Computed values

formula, space group, case, functional, remark, result, measured
Hg3 Mn3 Se2 Te4, "P3m1, trigonal", -, GGA-PBEsol, -, volume 31 Å³/atom, -
Au1 S2 V1, "R-3m, rhombohedral", at 15 GPa, WC, -, volume 15 Å³/atom, Au1 S2 V1 (P63/mmc) at ambient pressure: volume = 16.49 Å³/atom (diffraction)
Ag2 P1 Rb1 S4, "I-42m, tetragonal", -, PET-OMat-S (machine-learned potential), -, elastic constant C11 47.67 GPa; elastic constant C12 55.39 GPa; elastic constant C13 26.85 GPa; elastic constant C33 33.36 GPa; elastic constant C44 13.24 GPa, -
Mg2 O8 Sr1 Ta2, "R3m, rhombohedral", -, r2SCAN+rVV10, doubtful: it includes the strain energy of another functional's geometry, formation energy -2.9 eV/atom, -
Cs2InBiI6, Fm-3m, -3% biaxial strain in the (111) plane, PET-OMAD-S (machine-learned potential), -, "energy relative to the unstrained cell 0.998 meV/atom; mean in-plane stress, positive in tension -0.377 GPa", -
Ca2 Cr1 P3, "P-1, triclinic", -1% biaxial strain in the (001) plane, PET-OMAD-S (machine-learned potential), -, "energy relative to the unstrained cell 0.887 meV/atom; mean in-plane stress, positive in tension -0.762 GPa", -
Ge2 N8 Si1 Sn3, "R3m, rhombohedral", "+1% uniaxial strain along [1-100], other dimensions held", r²SCAN, -, mean electron effective mass 0.20 m_e, -
WMoPd4, P4/mmm, +3% shear strain between [001] and [110], GGA-PBEsol, -, density of states within about 0.2 eV of the Fermi level 0.752 states/eV per atom; energy relative to the unstrained cell 5.059 meV/atom; shear stress 3.792 GPa, -